formula & space group & method & formation enthalpy [eV per atom] & observed \\
\hline
SrZnYTaO6 & F-43m & hybrid DFT (HSE06) & -2.74 & - \\
B2 NiHf & Pm-3m & DFT (r2SCAN) & -0.41 & NiHf (Cmcm): formation enthalpy = -96.6 kJ/mol, or -0.5006 eV/atom (298 K, direct synthesis calorimetry) \\
Ta4Ir5Bi5 & I-4 & MACE-MPA-0+D3(BJ) (machine-learned potential) & 0.12 & - \\
TaAl3 (tantalum trialuminide) & Fm-3m & PBEsol+SOC & 0.23 & TaAl3 (I4/mmm): formation enthalpy = -26.1 kcal/mol (298 K) \\
CaZnPH & R-3m & DFT-PBEsol & -0.73 & - \\
Cs2Sr2STe2 & C2/m & DFT-PBEsol & -1.40 & - \\
Ir3Ge & Pm-3m & rVV10 & 0.11 & - \\
SrAu3Ga & I4mm & DFT-PBEsol & -0.53 & - \\